First-principles data

Calculations on cubic cerium hexaboride (CeB6) [#221] with revPBE (remark: in its own antiferromagnetic order) yield a net magnetic moment of 0.0 μB per atom. Calculations on orthorhombic BaV2O6·H2O [#19] with BLYP (remark: it relaxed far from the starting structure) yield a formation energy of -2.4 eV per atom. With rVV10, we obtain for hexagonal Cs2W3O9(TeO3) [#173] an elastic constant C33 of 58.2 GPa, an elastic constant C44 of 21.9 GPa and an elastic constant C66 of 47.2 GPa. With rVV10, we obtain for In [I4/mmm] a volume of 28 Å³ per atom. In the lab, it shows a volume of 26.02 Å³/atom (diffraction).